Substitutional antimony on the tungsten site (Sb_W) in orthorhombic TaWN2 in Pmm2, orthorhombic (25% Sb-doped) was studied in DFT (r2SCAN), where its lattice constant a equals 2.954 Å, its lattice constant b equals 2.943 Å, its lattice constant c equals 5.080 Å, its mean distance from the doped site to its 6 nearest neighbours equals 2.399 Å and its change in volume per atom equals 4.958 %.
In experiments on bulk CdS (zincblende, F-43m), the band gap is 2.4 eV (300 K, direct). The (110) facet of hawleyite (cadmium sulfide) (8.4 Å thick film) was studied in HSE06@PBE, where its computed band gap equals 2.49 eV.
In the lab, K2PdBr4 (P4/mmm) shows a formation enthalpy of -938.1 kJ/mol (298.15 K, National Bureau of Standards selected thermochemical value). Within PET-OMAD-S (machine-learned potential), K2PdBr4 in P4/mmm is found to have a formation energy of -1.27 eV/atom.
Within hybrid DFT (HSE06), substitutional tellurium on the bromine site (Te_Br) in orthorhombic LiH2OBr in Cmcm, orthorhombic (25% Te-doped) is found to have a computed widest gap near the Fermi level of 3.689 eV and a computed gap between filled and empty levels of 0.000 eV.